Calculated properties

RuPt2 in C2/m, monoclinic by HSE06 → average volume per atom 14.5 Å3/atom
LiIrBiAsO6 in R3 by HSE06 → average volume per atom 12.3 Å3/atom
ZrTiSe2Te2 in P3m1, trigonal by r²SCAN+D3(BJ) → average volume per atom 26.5 Å3/atom
La3Te2S in P-3m1, trigonal, under 6 GPa pressure by r²SCAN → average volume per atom 28.8 Å3/atom
PdIn2 in Fm-3m, cubic by SevenNet-l3i5 (machine-learned potential) → average volume per atom 22.7 Å3/atom
CuAuCdGeTe4 in I-4 by LDA → average volume per atom 28.3 Å3/atom
LaNi2SbAs in Cmcm, orthorhombic by r²SCAN → average volume per atom 18.9 Å3/atom
TlInH2S2 in P-1, triclinic by r²SCAN+D3(BJ) → average volume per atom 23.1 Å3/atom
Hf2SnPtSe8 in P2/m, +1.2% uniaxial strain along [100] by rVV10 → average volume per atom 25.5 Å3/atom
SrPbBr4 in C2/m, monoclinic by vdW-DF2 → average volume per atom 39.0 Å3/atom
LaSc2Ga3 in P4/mmm, tetragonal by r²SCAN → average volume per atom 21.1 Å3/atom
Y2AuCu in Amm2 by r²SCAN → average volume per atom 22.8 Å3/atom
indium monosulfide (InS) in R-3m, rhombohedral by PBEsol+D3 → average volume per atom 25.1 Å3/atom [experiment: InS (Pnnm): volume 23.29 Å³/atom (diffraction)]
NaNbN2 in R-3m, rhombohedral by LDA → average volume per atom 11.4 Å3/atom
SrZnTeO5 in C2/c, monoclinic by PET-OMat-S (machine-learned potential) → average volume per atom 14.2 Å3/atom
hexabromodisilane (SiBr3) in R-3, rhombohedral, under 4 GPa pressure by SevenNet-l3i5+D3(BJ) (machine-learned potential) → average volume per atom 26.2 Å3/atom [experiment: SiBr3 (C2/m) at ambient pressure: volume 33.76 Å³/atom (173 K, diffraction)]